[DFT-LDA] Zn₄Ca₂Sr in No. 71: heat of formation = -0.2 eV per atom
[DFT (r2SCAN)] Th5Ge4Se in Immm, (001) surface: WF = 2.7 eV
[DFT (r2SCAN)] In₂Ti₆O in No. 12: heat of formation = -0.8 eV per atom
[DFT (r2SCAN)] Cd₂Pd₆H in No. 225: shear modulus μ = 36 GPa, Young modulus = 100 GPa
[DFT (PBEsol)] Sc₄O in No. 64 (remark: the magnetic order is undecided): net magnetic moment μ = 0.3 Bohr magnetons per atom
[r²SCAN+rVV10] chalcopyrite silver aluminum selenide: shear modulus μ = 16 GPa, Young modulus = 44 GPa
[DFT (r2SCAN)] Sc5NCl8 in C2/m, (100) surface: surface energy per unit area = 0.1 J/m²
[Boltzmann equation in r²SCAN+rVV10] stannite copper zinc germanium sulfide in No. 121: wave-like tunneling fraction of the lattice thermal conductivity at 300 K from r2SCAN with van der Waals corrections = 1.41 %, highest-to-lowest directional ratio of lattice thermal conductivity κ_l at 300 K obtained by solving the BTE with r2SCAN force constants = 1.15, smallest principal value of the lattice thermal conductivity tensor at 300 K from the Boltzmann transport equation with r²SCAN = 9.32 W/m-K, mean phonon Γ/ω (r2SCAN+vdW, 300 K) = 2.0 %, orientation-averaged phonon thermal conductivity at 300 K from r²SCAN Boltzmann transport calculations = 10.28 W/m-K
[r²SCAN+U] Li3V(PO4)2 in C2/m: bulk modulus B_0 = 102 GPa
[Boltzmann equation in r²SCAN] NiSi₃P₄ in No. 121: wave-like tunneling fraction of the lattice thermal conductivity at 300 K from the Boltzmann transport equation with r2SCAN = 0.27 %, highest-to-lowest directional ratio of lattice thermal conductivity κ_l at 300 K obtained by solving the BTE with r2SCAN force constants = 1.16, smallest principal value of the lattice thermal conductivity tensor at 300 K from the Boltzmann transport equation with r²SCAN = 41.94 W/m-K, r2SCAN Boltzmann-equation mean phonon linewidth relative to frequency at 300 K = 0.40 %, r2SCAN direction-averaged lattice thermal conductivity κ_L at 300 K = 46.4 W/m-K [observed: thermal conductivity 10 W/(m K) (polycrystal, 300 K, PPMS thermal transport option)]
[DFT (r2SCAN)] Au₂PdHf in No. 59: average volume per atom = 17 Å3/atom
[r²SCAN+U] BiCrO4F in P21/c: shear modulus μ = 24 GPa, Young modulus = 65 GPa